DFT-r2SCAN predicts that 1T-vanadium diselenide in P-3m1, No. 164 has a lattice constant c of 6.388 Å. Measurements on it find a = 3.358, c = 6.101 Å (1T polytype, 300 K, powder X-ray diffraction).